compound	space group	functional	V/N [Å^3/atom]	observed
Al4Tb	Imma, orthorhombic	DFT (r2SCAN)	18.8	-
BiTaO4	Pnna	DFT (r2SCAN)	13.9	volume = 13.72 Å³/atom (diffraction)
GeSb3Se6	R3	r²SCAN+rVV10	30.0	-
Y3SnSe2	C2/c	DFT (r2SCAN)	26.2	-
chalcopyrite InCuTe2	-	HSEsol	29.4	volume = 29.33 Å³/atom (diffraction)
Sn2Ni6Sb	I4mm, tetragonal	r²SCAN+rVV10	14.5	-
bixbyite La2O3	-	hybrid DFT (HSE06)	18.3	volume = 18.62 Å³/atom (diffraction)
Cu2ZnIn2S5	Cm	HSE06+D3	20.4	-
BiNiSe	F-43m	r²SCAN+rVV10	21.0	-
GaZr3C2	P6_3/mmc, hexagonal	DFT (r2SCAN)	15.7	-
SnGa4O8	C2/m, monoclinic	r²SCAN+rVV10	11.4	-
Ti2CN	R-3m, rhombohedral	optB86b-vdW	9.7	-
half-Heusler MgLiAs	-	DFT (r2SCAN)	19.5	-
InNi2Sc2	P4/mbm, tetragonal	r²SCAN+rVV10	16.7	-
MgCu2SiTe3S	Cm, monoclinic	r²SCAN+rVV10	24.9	-
ScSeS	P-1, triclinic	r²SCAN+rVV10	21.1	-
MnCo3Si4	R3	DFT (r2SCAN)	10.8	-
DyTiFe5Co6	Imm2	DFT (r2SCAN)	12.8	-
SnZnK2Te4	I-42m, tetragonal	DFT (r2SCAN)	33.8	-
Ru2Gd5O12	C2/m, monoclinic	DFT (r2SCAN)	13.6	-
IrGdSi3	I4mm, tetragonal	DFT (r2SCAN)	17.2	-
Al2Ga4O9	C2/m, monoclinic	DFT (r2SCAN)	10.1	-
CoMn	Pm-3m, cubic	DFT (r2SCAN)	11.5	-
YIn2Sn	P4/mmm	DFT (r2SCAN)	25.1	-
Cu3DyS3	R-3, rhombohedral	DFT (r2SCAN)	17.4	-
Ru2Ta	Pnma, orthorhombic	r²SCAN+rVV10	14.9	-
PdRhO2	R-3m	hybrid DFT (HSE06)	11.9	-
Ag5Ca2	Ibam, orthorhombic	revTPSS	21.1	-
Ga3Sc2	Fdd2, orthorhombic	DFT (r2SCAN)	18.3	-
Bi2Ge3Te6	R3m, rhombohedral	vdW-DF-cx	29.7	volume = 28.37 Å³/atom (diffraction)
NiTaB	Cmcm, orthorhombic	DFT (r2SCAN)	11.0	-
NiFe3Dy2	R-3m, rhombohedral	DFT (r2SCAN)	16.2	-